DFT results

Sc2AsTe (space group P63/mmc) / MS0 / average DOS within approximately ±0.2 eV of the Fermi level 0.510 states/eV per atom
Ag2S3 (space group No. 166) / r2SCAN+D3(BJ)-ATM+SOC / E_form 0.1 eV/atom
hcp copper, under biaxial strain of +3% in the (0001) plane / sX-LDA / average DOS within approximately ±0.2 eV of the Fermi level 0.216 states/eV per atom / average Fermi velocity 14.91 10⁵ m/s
Al4Ge4Te3S (space group Pm) / PET-OMat-S+D3(BJ) (machine-learned potential) / lowest zone-centre optic mode frequency (negative when imaginary) 39.88 cm⁻¹
HfMnCoSn (space group No. 216) / r²SCAN / ν (Hill average) 0.245 / polycrystalline P-wave velocity 5.421 km s⁻¹ / shear sound speed (polycrystalline) 3.148 km s⁻¹ / θD from the mean sound velocity 423.0 K
HgTl4P4Te (space group No. 160) / MS0 / volume per atom 29 Å³/atom
SiSe (space group Imma) / MVS / computed Eg 0.4 eV
USiS (space group No. 129), under biaxial strain of +0.8% in the (001) plane / DFT-LDA / volume per atom 18 Å³/atom [measured: unstrained USiS (P4/nmm): volume 19.59 Å³/atom (diffraction)]
RbF (rubidium fluoride) (space group No. 160) / r²SCAN / computed Eg 6.3 eV [measured: RbF (rocksalt, Fm-3m): band gap 10.5 eV (80 K, direct, Γ15(3/2)-Γ1 interband threshold, optical absorption)]
SeS (selenium monosulfide) (space group No. 1), under biaxial strain of +2% in the (001) plane / DFT-LDA / electron effective mass m* 0.78 m_e
Pb2SnZnSe4 (space group No. 6) / r²SCAN / volume per atom 33 Å³/atom
HP1-silicon(IV) sulfide (space group No. 14), under uniaxial strain of -2.4% in the [001] direction / vdW-DF-C09 / direction-averaged hole mass mh (harmonic mean) 1.175 m_e / strain energy 1.980 meV per atom / σ_uniaxial (tensile > 0) -1.163 GPa
Mn2Au3Al (space group No. 99) / PBEsol+DMFT / long-time d-shell moment in the paramagnet (maximum over sites) 3.817 μB / maximum instantaneous local moment of a d shell 3.908 μB
Mo2SSe3 (space group No. 156), under biaxial strain of -3% in the (0001) plane / GFN1-xTB (tight binding) (remark: doubtful: it relaxed to a cell whose proportions differ from the given one's by over 8%; without LO-TO splitting) / highest optical phonon frequency at Γ 372 cm⁻¹
PtSnMoS6 (space group P3m1) / MS-PBEl (remark: doubtful: it includes the strain energy of another functional's geometry) / E_form -0.3 eV/atom
CaPbMo2O8 (space group No. 82) / SCAN / electron effective mass m* 2.01 m_e